orthorhombic La4PtZn2Pd (Pmm2) was studied in AM05 (remark: doubtful: it includes the strain energy of another functional's geometry), where its E_form equals -0.6 eV per atom.

Within HSE, L12 Pt3Sn (Pm-3m) (uniaxial strain ε = +1% along [111]) is found to have an electronic DOS in a window of about ±0.2 eV centered on the Fermi energy of 0.219 states/eV per atom, a Fermi-surface average of vF of 3.861 10⁵ m/s, a strain energy of 1.205 meV atom⁻¹ and a longitudinal stress in uniaxial tension (+) or compression (−) of 2.379 GPa.

Within GGA-PBEsol, corundum-type In2O3 (R-3c) is found to have an electron effective mass of 0.15 m0. Measurements on In2O3 (Ia-3) find an electron mass of 0.3 m_e (density-of-states).

Within DFT-LDA, C5H8Te3 (C2/c) (at 6 GPa) is found to have a calculated band-gap energy of 0.4 eV.

monoclinic InGa5Al2As8 (C2) (P = 4.5 GPa) was studied in HSE, where its unit cell dimension a equals 7.964 Å, its b-axis lattice constant equals 11.25 Å, its unit-cell parameter c equals 7.966 Å, its D_calc equals 5.199 g cm⁻³, its mean nearest-neighbor separation equals 2.421 Å and its shortest Ga–neighbor distance in the first coordination shell equals 2.392 Å.

Within GFN1-xTB (tight binding), orthorhombic In2GaAlN4 (Amm2) (uniaxial strain ε = -1% along [100]) is found to have an average volume per atom of 15 A^3/atom.

monoclinic In5P2Bi2Sb (C2) (+0.75% isotropic strain within the (001) plane) was studied in HSE, where its calculated band-gap energy equals 0.0 eV.

monoclinic CsSbH (C2/m) was studied in r²SCAN, where its isotropic aggregate VS equals 1.146 km s⁻¹ and its ΘD (elastic) equals 115.5 K.

Within GFN1-xTB (tight binding), InGaAlAs3 (P3m1) (remark: without LO-TO splitting) is found to have a highest-frequency Γ mode without LO–TO splitting of 341 cm⁻¹.

Within optB88-vdW, A15 V3Au (+1.5% (111) biaxial strain, out-of-plane dimension fixed) is found to have an electronic DOS in a window of about ±0.2 eV centered on the Fermi energy of 1.820 states/eV per atom.

Within PET-OMat-S (machine-learned potential), NbMoCN (P3m1) is found to have a bulk modulus B0 of 315 GPa.

rhombohedral Ga4Al3P4As3 (R3m) was studied in PET-OMAD-S (machine-learned potential) (remark: without LO-TO splitting), where its highest-frequency Γ mode without LO–TO splitting equals 438 cm⁻¹.

Within r²SCAN, monoclinic Ag4AlGa3Se8 (C2) (lattice parameters set to Ag4AlGa3S8 values) (remark: doubtful: the cells may differ in a second way, such as a distortion that only some of them made, so their differences needn't come from the stated change) is found to have a hole conductivity effective mass (directional harmonic mean) of 0.398 m0.

Within AM05, TiNbPd4 (C2/m) (on the lattice of TiVPd4) is found to have a calculated band-gap energy of 0.0 eV.

monoclinic Ru5Ge2Si3 (P2/m) was studied in r2SCAN+rVV10, where its electronic DOS in a window of about ±0.2 eV centered on the Fermi energy equals 0.156 states/eV per atom.

Within LAK, orthorhombic YAlO3 (Pnma) is found to have a hole conductivity effective mass (directional harmonic mean) of 1.081 m0.

Within PET-OMAD-S (machine-learned potential), monoclinic Hf3Zr2N5 (C2/m) is found to have a min. optical phonon freq. at Γ (imag. as negative) of 103.5 cm⁻¹.

Within rVV10, triclinic C12H4F4Cl2Se2 (P-1) (ε = -1.5% along [010], all other strain components zero) (remark: doubtful) is found to have an electron effective mass of 5.27 m0.

Within HSE, trigonal CsScMnI6 (P312) (+3% isotropic strain within the (0001) plane) is found to have a calculated band-gap energy of 3.2 eV.

Within GGA-PBEsol, orthorhombic WTiIr2O8 (Cmm2) (+1% isotropic strain within the (100) plane) is found to have a calculated band-gap energy of 0.5 eV.

orthorhombic Ag2HgGeSe4 (Pmn21) (+2% isotropic strain within the (001) plane) was studied in r²SCAN, where its unit cell dimension a equals 8.408 Å, its b-axis lattice constant equals 7.520 Å, its unit-cell parameter c equals 6.878 Å, its D_calc equals 6.147 g cm⁻³, its mean nearest-neighbor separation equals 2.489 Å and its shortest Hg–neighbor distance in the first coordination shell equals 2.666 Å.

Y4SnSiS2 (I-4m2) was studied in GGA-PBEsol, where its E_form equals -1.4 eV per atom.

Within CHGNet 0.3.0 (machine-learned potential), orthorhombic Sc2MnCuSi4 (Amm2) (+2.4% isotropic strain within the (001) plane) is found to have an average volume per atom of 15 A^3/atom.

Within GGA-PBEsol, Mn2B2Al MAB phase (Cmmm) is found to have a D_calc of 5.959 g cm⁻³, a mean nearest-neighbor separation of 1.991 Å, a unit cell dimension a of 2.871 Å, a b-axis lattice constant of 10.99 Å, a unit-cell parameter c of 2.798 Å and a mean bond length between the Al site and its 2 nearest neighbours of 2.260 Å. When it is measured, a = 2.918, b = 11.038, c = 2.893 Å (orthorhombic Fe2AlB2-type MAB phase, single crystal, on the paper's own axes).

tetragonal MgPd5Hg2 (I4/mmm) was studied in r²SCAN, where its bulk modulus B0 equals 136 GPa.

Within HSE, rhombohedral KPrS2 (R-3m) is found to have a largest on-site spin moment of 1.961 μ_B.

Within DFT-LDA, tetragonal Co4Fe3Ni (P-4m2) (P = 6 GPa) (remark: doubtful) is found to have a calculated band-gap energy of 0.0 eV.

rhombohedral NaCdBr3 (R-3) was studied in DFT-LDA, where its calculated band-gap energy equals 2.8 eV.

Within rev-vdW-DF2, demicheleite-(Br) (BiSBr) (Pnma) (+3.6% biaxial strain in the (010) plane, other dimensions held) is found to have an electron effective mass of 0.39 m0.

Cu6Hf2TaAs6 (P-31m) was studied in optPBE-vdW, where its average volume per atom equals 17 A^3/atom.

Within HISS+SOC, rhombohedral Pt (R-3m) is found to have an electronic DOS in a window of about ±0.2 eV centered on the Fermi energy of 1.033 states/eV per atom and a Fermi-surface average of vF of 5.609 10⁵ m/s.

tetragonal perovskite KMnF3 (I4/mcm) was studied in r²SCAN (remark: not the ground state), where its largest on-site spin moment equals 4.256 μ_B. Measurements on KMnF3 (Pnma) find an ordered moment of 4.8 μB (for Mn, give or take 0.2, at 10 K, by neutron diffraction, on a powder).